Experimentally, NbC (Fm-3m) has a shear modulus of 182 GPa, a Young's modulus of 455 GPa (nanoindentation), a C11 of 620 GPa (rock salt, single crystal), a C12 of 200 GPa (rock salt, single crystal) and a C44 of 150 GPa (rock salt, single crystal). According to PET-OMat-S (machine-learned potential), rocksalt NbC has a shear modulus (Hill average) of 149.9 GPa, a Young's modulus (Hill average) of 382.3 GPa, an elastic constant C11 of 582.1 GPa, an elastic constant C12 of 134.2 GPa and an elastic constant C44 of 114.0 GPa.
According to PET-OMat-S (machine-learned potential), Sc-site Pb (Pb<sub>Sc</sub>) in ScAl<sub>5</sub>N<sub>6</sub> (space group No. 146) (1 in 4) has a substitution energy of 5.8 eV.